Q: What does rSCAN give for lithium-intercalated graphite (LiC6) (+3% biaxial strain parallel to (0001))?
A: The average volume per atom is 9 Å^3/atom.

Q: What does LDA give for ScPO4 in I-4?
A: The average volume per atom is 21 Å^3/atom.
When ScPO4 (I41/amd) is measured, the volume is 10.43 Å³/atom (diffraction).

Task: estimate the PET-OMat-S (machine-learned potential) result for AlTi6SiC4 in P-6m2 (+1% biaxial strain parallel to (0001)).
Answer: average volume per atom 13 Å^3/atom

Q: What does r2SCAN give for Pt3NiAl4 in R3?
A: The average volume per atom is 14 Å^3/atom.

Q: What does PBEsol give for strontium copper hafnium oxide (SrCuHfO4) in I4mm?
A: The average volume per atom is 12 Å^3/atom.

Task: estimate the rigid-ion Morse (force field) result for Si2GeO6 in C2.
Answer: average volume per atom 14 Å^3/atom

Task: estimate the MACE-MPA-0 (machine-learned potential) result for In5BN6 in Pmm2.
Answer: average volume per atom 14 Å^3/atom

Q: What does RPBE+D3 give for cubic AlLaO3 in Pm-3m (+2% biaxial strain parallel to (111))?
A: The average volume per atom is 11 Å^3/atom.
Experiment gives unstrained AlLaO3 (Pm-3m) a volume of 11.11 Å³/atom (diffraction).

Q: What does rev-vdW-DF2 give for Ge2SbAuTe5 in P3m1 (+1% biaxial strain parallel to (0001))?
A: The average volume per atom is 28 Å^3/atom.

Q: What does r2SCAN+rVV10 give for indium copper oxide (InCu7O4) in P2/m?
A: The average volume per atom is 14 Å^3/atom.

Task: estimate the LDA result for L10 CuNi.
Answer: average volume per atom 11 Å^3/atom

Q: What does MACE-MPA-0 (machine-learned potential) give for TaBi2SbO10 in P4mm (remark: doubtful: it relaxed to a cell whose proportions differ from the given one's by over 8%)?
A: The average volume per atom is 23 Å^3/atom.

Task: estimate the PET-MAD-S 1.6 (machine-learned potential) result for La2Ti2O7 in Cmc21 (+3% biaxial strain in the (001) plane).
Answer: average volume per atom 13 Å^3/atom
Experiment gives unstrained La2Ti2O7 (P21) a volume of 12.65 Å³/atom (diffraction).

Task: estimate the PBEsol result for FePtNi intermetallic in P3m1 (-1% biaxial strain parallel to (0001)).
Answer: average volume per atom 12 Å^3/atom

Q: What does PBEsol give for barium yttrium tantalum oxide (Ba2YTaO6) in P4/mmm?
A: The average volume per atom is 15 Å^3/atom.

Task: estimate the MACE-MPA-0 (machine-learned potential) result for magnesium zinc oxide (Mg4Zn3O7) in R-3m (+1.2% biaxial strain parallel to (0001)).
Answer: average volume per atom 10 Å^3/atom

Q: What does PBEsol give for lanthanum scandium aluminum oxide (La2ScAlO6) in P-6m2?
A: The average volume per atom is 14 Å^3/atom.

Task: estimate the EAM (force field) result for FePtPd2 intermetallic in Fm-3m (at a pressure of 2 GPa).
Answer: average volume per atom 14 Å^3/atom

Q: What does PBE give for Cr3Si in Pm-3n (at 16 GPa)?
A: The average volume per atom is 11 Å^3/atom.
When Cr3Si (Pm-3n) at ambient pressure is measured, the volume is 11.81 Å³/atom (diffraction).

Q: What does PET-OMAD-S+D3(BJ) (machine-learned potential) give for potassium lithium niobium oxide (KLi4NbO5) in P-1 (+3% biaxial strain parallel to (001))?
A: The average volume per atom is 11 Å^3/atom.

Task: estimate the PBEsol result for CoCu intermetallic in Pm-3m (at a pressure of 10 GPa).
Answer: average volume per atom 10 Å^3/atom

Q: What does SevenNet-0 (machine-learned potential) give for ordered Ga0.5Al0.5Sb in P3m1?
A: The average volume per atom is 30 Å^3/atom.

Task: estimate the PBEsol result for rhombohedral TiBaO3 (+3% biaxial strain parallel to (0001)).
Answer: average volume per atom 14 Å^3/atom
Experimentally, unstrained TiBaO3 (R3m) has a volume of 12.84 Å³/atom (diffraction).

Task: estimate the optB88-vdW result for Ge2Sc2Te5 in Cm.
Answer: average volume per atom 30 Å^3/atom

Task: estimate the PBEsol result for rhombohedral GeSe in R3m.
Answer: average volume per atom 22 Å^3/atom
Experimentally, GeSe (Pnma) has a volume of 22.57 Å³/atom (diffraction).

Q: What does SevenNet-0 (machine-learned potential) give for scandium gold iron oxide (ScAu2FeO4) in C2/m?
A: The average volume per atom is 14 Å^3/atom.

Q: What does LAK give for AgCuAu intermetallic in I4mm?
A: The average volume per atom is 17 Å^3/atom.

Task: estimate the PBE+D3(BJ) result for MoNbS2Se2 in P3m1.
Answer: average volume per atom 19 Å^3/atom

Task: estimate the r2SCAN+D3(BJ) result for Sn5MgO6 in P4mm (at 4 GPa).
Answer: average volume per atom 16 Å^3/atom

Task: estimate the r2SCAN result for rubidium lithium lutetium chloride (Rb2LiLuCl6) in R-3m.
Answer: average volume per atom 27 Å^3/atom

Q: What does PBE give for ordered NiGa0.5Al0.5 in P4/mmm (+1% biaxial strain parallel to (110))?
A: The average volume per atom is 12 Å^3/atom.

Task: estimate the MACE-MPA-0 (machine-learned potential) result for iron nickel sulfide (FeNiS4) in P2/m.
Answer: average volume per atom 14 Å^3/atom